Simulation summary

When wurtzite ZnO (P63mc) is calculated with DFT (PBEsol), the theoretical band gap is 0.72 eV. In the lab, it shows a band gap of 3.37 eV (wurtzite). When Pd8Ge3Si (P-6m2) is calculated with r2SCAN meta-GGA, the lattice constant a is 4.238 Å, the lattice constant c is 11.44 Å, the density is 10.24 g/cm³ and the mean distance to the nearest neighbour is 2.554 Å. We ran PBE+U on rubidium potassium iron oxide (Rb2K4Fe2O5) (C2/m) and found that its volume is 21.6 Å³/atom. When Ni (Im-3m) is calculated with r2SCAN meta-GGA, the density of states within about 0.2 eV of the Fermi level is 1.142 states/eV per atom, the mean Fermi velocity is 3.830 10⁵ m/s, the spin polarisation near the Fermi level is -72.49 % and the largest spin moment on one atom is 0.708 μB. Experiment gives Ni (Fm-3m) an ordered moment of 0.62 μB (for Ni, neutron scattering). We ran DFT (PBEsol) on low quartz (SiO2) and found that its theoretical band gap is 5.70 eV. In the lab, it shows a band gap of 9.0 eV (quartz, approximate). We ran DFT (PBE) on sodium lanthanum zirconium oxide (NaLaZr2O6) (I-42m) and found that its lowest optical phonon at the zone centre (negative if imaginary) is -125.9 cm⁻¹. When Sr2ZrTiO6 (P4/mmm) is calculated with DFT (PBE) (remark: doubtful: it includes the strain energy of another functional's geometry), the energy of formation is -3.18 eV/atom. We ran DFT (PBE) on an atomically thin sheet of Bi3SbTe6 (isotropic in-plane strain of +1.2%) and found that its theoretical band gap is 0.77 eV.